DFT results

## Ta6W5Ru (Immm)
HISS results
volume: 16.5 Å³/atom

## Al4 As3 B2 N3 (P3m1, #156)
GGA-PBEsol results
volume: 13.3 Å³/atom

## Al1 B1 Zr2 (R-3m, #166)
GGA-PBEsol results
volume: 17.8 Å³/atom

## Ag1 Ca1 Fe1 Si2 (I-4m2, #119)
r²SCAN results
remark: not the ground state; doubtful
volume: 17.8 Å³/atom

## P1 Sb1 Te1 (P4/nmm, #129)
r2SCAN+D3(BJ) results
volume: 25.0 Å³/atom

## Cu1 I1 Mn2 O6 (R3, #146)
GGA-PBEsol results
volume: 11.1 Å³/atom

## Co1 In1 Pd1 Sb1 (Pmn2₁, #31)
GGA-PBEsol results
volume: 17.6 Å³/atom

## C₆H₆I₂N₂O (P-1, #2)
r2SCAN+D3(BJ)-ATM results
volume: 13.3 Å³/atom
measured: volume 13.46 Å³/atom (293 K, diffraction)

## Al3 Ru2 (I4/mmm, #139), at 5 GPa
BEEF-vdW results
volume: 13.5 Å³/atom

## Hf1 N1 V2 (Cmmm, #65)
SevenNet-l3i5 (machine-learned potential) results
volume: 13.3 Å³/atom

## As1 Lu8 P3 Sb4 (I4/mmm, #139)
r2SCAN+SOC results
volume: 24.8 Å³/atom

## Ca1 La2 O6 Sn1 (R-3, #148)
SCAN results
volume: 14.4 Å³/atom

## GaBi (Pm-3m)
r²SCAN results
volume: 25.4 Å³/atom

## Ni1 Rh1 Ru4 (P3m1, #156), at 5 GPa
r²SCAN results
volume: 12.9 Å³/atom

## C5H4N2O2 (P21/m)
DFT-LDA results
volume: 8.4 Å³/atom
measured: volume 10.17 Å³/atom (293 K, diffraction)

## As1 Bi1 Zr2 (R-3m, #166)
PET-MAD-S 1.6 (machine-learned potential) results
volume: 23.3 Å³/atom

## Br3 Pb1 Tl1 (I4/mcm, #140)
r²SCAN results
volume: 38.1 Å³/atom

## Rh (R-3m, #166), at 6 GPa
MACE-MPA-0 (machine-learned potential) results
volume: 13.8 Å³/atom
measured: Rh (Fm-3m) at ambient pressure: volume 13.75 Å³/atom (diffraction)

## As12 La1 Os4 (Im-3, #204)
r²SCAN results
volume: 18.6 Å³/atom

## Mg3 Se2 Te1 (Immm, #71)
PET-OMat-S (machine-learned potential) results
volume: 22.8 Å³/atom

## C8H12N4 (P-1), at 2 GPa
PET-OMAD-S+D3(BJ) (machine-learned potential) results
volume: 7.8 Å³/atom
measured: C8H12N4 (P-1) at ambient pressure: volume 9.86 Å³/atom (183 K, diffraction)

## In1 Mo1 N2 (R-3m, #166)
mBEEF results
volume: 13.3 Å³/atom

## coesite (SiO₂), -0.8% uniaxial strain along [001]
PET-MAD-S 1.6+D3(BJ) (machine-learned potential) results
volume: 11.3 Å³/atom
measured: unstrained SiO2 (C2/c): volume 11.39 Å³/atom (diffraction)

## FeAu2In2 (P-3m1)
r²SCAN results
volume: 20.2 Å³/atom